DFT results

Compound  Space group  System  experimental value  Method  Remark  Result
AlBN<sub>2</sub>  -  (11-20)-oriented slab, roughly 7 angstroms thick, using the ordered phase's crystallographic axes, outermost aluminum atoms replaced by indium  -  DFT-PBEsol  -  electron affinity (EA) 3.43 eV
AlB2-type ScB<sub>2</sub>(11-20) surface  -  6.3 Å slab  work function 5 eV (single crystal, (11-20) face, synchrotron X-ray photoemission)  DFT (LDA)  -  WF 3.76 eV
trigonal Cd<sub>2</sub>ZnSTe<sub>2</sub>(11-20) surface  P3m1  4.3 Å slab  -  DFT-PBEsol  -  IP 5.54 eV
15R-ZnS(11-20) surface  -  3.8 Å slab  -  PET-OMat-S+D3(BJ) (machine-learned potential)  -  surface formation energy 0.56 J m⁻²
orthorhombic Ti<sub>2</sub>CN  Pmmn  -  -  DFT-PBEsol  -  volume per atom 9.6 Å³ per atom
rhombohedral InBP<sub>2</sub>(11-20) surface  R3m  7.3 Å slab  -  DFT-PBEsol  -  electron affinity (EA) 4.48 eV
triclinic Ge<sub>6</sub>Se<sub>7</sub>S<sub>5</sub>  P1  -  -  DFT-HSE06  -  calculated energy gap 2.74 eV
rhombohedral Nb<sub>2</sub>WV<sub>3</sub>C<sub>3</sub>  R3  -  -  DFT-PBEsol  -  ΔE<sub>mix</sub> vs. P3m1 NbVC and P3m1 WVC -14.15 meV/atom
CoNiCu  P3m1  (11-20) surface, 3.7 Å film  -  DFT-PBEsol  -  mean nearest-neighbour distance 2.335 Å; height difference between the highest and lowest nuclei in the film 2.445 Å; minimum interatomic distance 2.170 Å
cubic CaHfIrZn  F-43m  -  -  PET-OMat-S (machine-learned potential)  -  volume per atom 19.1 Å³ per atom
hexagonal Mn<sub>3</sub>Ga(0001) surface  -  4.2 Å slab  -  DFT-PBE  doubtful  mean nearest-neighbour distance 2.383 Å; height difference between the highest and lowest nuclei in the film 2.548 Å; minimum interatomic distance 2.311 Å
monoclinic ordered Cd<sub>0.5</sub>Zn<sub>0.5</sub>O  Cm  -  -  DFT-PBEsol  -  formation energy per atom -1.21 eV per atom
tetragonal Al<sub>3</sub>PAs<sub>2</sub>(100) surface  I-4m2  4.0 Å slab  -  PBE+D3  -  electron affinity (EA) 3.74 eV
monoclinic Tl<sub>2</sub>ZnI<sub>2</sub>Cl<sub>2</sub>  P2<sub>1</sub>  -  -  DFT-PBE  -  formation energy per atom -0.95 eV per atom
15R-SiC  -  neutral C vacancy defect (site 4 of 5), supercell size: 40 atoms  undoped SiC (15R, R3m): band gap 3.02 eV  AM05  -  calculated maximum gap around the Fermi energy 0.582 eV; calculated highest occupied to lowest unoccupied eigenvalue gap 0.068 eV
CdZn5S6  P3m1  neutral S vacancy (site 1 of 6), 36-atom cell, from the pure elements  -  DFT-PBE  -  formation energy E<sub>f</sub> 3.51 eV
CsCl-type RuSi  Pm-3m  (110) surface, 4.2 Å film  -  PET-OMAD-S (machine-learned potential)  -  surface formation energy 1.91 J m⁻²
monoclinic CoNiSi<sub>2</sub>(100) surface  P2<sub>1</sub>  4.4 Å slab  -  DFT-PBE  -  WF 4.73 eV
alpha-LiGaO<sub>2</sub>  R-3m  -  a = 2.911, c = 14.47 Å (α, trigonal); LiGaO2 (orthorhombic, Pna21): density 4.175 g/cm³  DFT-PBEsol  -  lattice parameter a 2.914 Å; unit-cell edge length c 14.41 Å; crystal density 5.108 g/cm^3; mean nearest-neighbour distance 2.036 Å; minimum interatomic distance 2.003 Å
wurtzite GaP  P63mc  (10-10) surface, 6.6 Å film  GaP (F-43m): electron affinity 4 eV (300 K)  HSE06@PBE  -  electron affinity (EA) 3.53 eV
trigonal HgZnBiBr(11-20) surface  P3m1  9.4 Å slab  -  PET-OMat-S (machine-learned potential)  -  surface formation energy 0.05 J m⁻²
cubic CaScPt<sub>4</sub>  F-43m  neutral Ca-on-Sc antisite, vs. pure elements, 24 atoms/cell  -  DFT-PBEsol  -  formation energy E<sub>f</sub> -0.04 eV
hexagonal NbSeTe  P6<sub>3</sub>mc  atomically thin sheet, 2-layer stack  -  DFT-PBE  -  density of states N(E) averaged over approximately E<sub>F</sub> ± 0.2 eV 1.020 states/eV per atom
rhombohedral NiFe(11-20) surface  R-3m  4.9 Å slab  -  DFT-PBEsol  -  surface formation energy 2.64 J m⁻²
Ge  P43212  (001) surface, 3.6 Å film, hydrogen-capped  -  DFT-HSE06  doubtful: the cells may differ in a second way, such as a distortion that only some of them made, so their differences needn't come from the stated change  calculated lowest direct bandgap 3.638 eV
trigonal ordered GaP<sub>0.5</sub>As<sub>0.5</sub>(11-20) surface  P3m1  7.8 Å slab  bulk GaP0.5As0.5 (alloy, F-43m): band gap 2.0 eV (300 K)  GLLB-SC  -  calculated energy gap 2.62 eV
trigonal ordered Sn<sub>0.125</sub>Si<sub>0.375</sub>Ge<sub>0.5</sub>  P3m1  neutral Ge vacancy defect (site 4 of 4), vs. pure elements, 32 atoms/cell  -  AM05  doubtful: it includes the strain energy of another functional's geometry  formation energy E<sub>f</sub> 3.18 eV
rhombohedral ordered Na<sub>0.5</sub>Li<sub>0.5</sub>TaO<sub>3</sub>  R3  Mg dopant on a Na site, 1 out of 4  -  DFT (LDA)  doubtful: it includes the strain energy of another functional's geometry  substitutional energy -0.33 eV
monoclinic ordered Ga<sub>0.5</sub>Al<sub>0.5</sub>P<sub>0.375</sub>As<sub>0.625</sub>  Pm  Ge dopant on a P site (next to 2 Al and 2 Ga), 1 out of 6  -  DFT-PBEsol  -  substitutional energy 1.65 eV
B2 NiAl(110) surface  -  18.2 Å slab  work function 4.8 eV (single crystal, (110) face)  DFT-PBEsol  -  WF 4.83 eV
dhcp Al(0001) surface  -  16.4 Å slab  Al (phase not stated): work function 4.28 eV (electrode, literature value used for barrier calculation)  DFT-PBEsol  -  WF 4.15 eV
AlCl3  No. 12  -  -  PBE0@PBE  -  calculated energy gap 7.40 eV